Calculated properties

At the DFT-PBEsol level, ordered Ta₀.₂₅Nb₀.₇₅ (space group Fm-3m) (under biaxial strain of -1% in the (001) plane) shows a volume of 17.4 Å³ per atom.
At the DFT (LDA) level, As₃B₂In (space group P-3m1) shows a volume of 16.7 Å³ per atom.
According to DFT-PBE, titanium orthosilicate (TiSiO₄) (space group Cmmm) has a volume of 9.4 Å³ per atom.
At the DFT-PBEsol level, Al₄CuRu (space group P4/mmm) shows a volume of 16.4 Å³ per atom.
According to DFT-PBE, CdMn₃Se₄ (space group P3m1) has a volume of 26.9 Å³ per atom.
According to DFT-PBEsol, GdN₂Y (space group P-6m2) (external pressure of 10 GPa) has a volume of 16.0 Å³ per atom.
At the Stillinger-Weber (force field) level, ordered Cd₀.₅Hg₀.₅Se (space group R3m) shows a volume of 27.9 Å³ per atom.
At the AM05 level, Ta₂W₃ (space group C2/m) shows a volume of 16.3 Å³ per atom.
At the DFT-PBEsol level, ordered Sn₁.₅Ge₀.₅C (space group P6₃mc) (under biaxial strain of +1.5% in the (11-20) plane) shows a volume of 19.9 Å³ per atom.
At the DFT-PBEsol level, rock salt scandium mononitride shows a volume of 11.1 Å³ per atom. In the lab, it shows a volume of 10.94 Å³/atom (diffraction).
According to MEAM (force field), Fe5CoNi4 (space group P2/m) (+0.5% biaxial strain in the (001) plane) has a volume of 11.6 Å³ per atom.
According to PBE+U, BaPrMn2O6 (space group P4/mmm) has a volume of 12.3 Å³ per atom.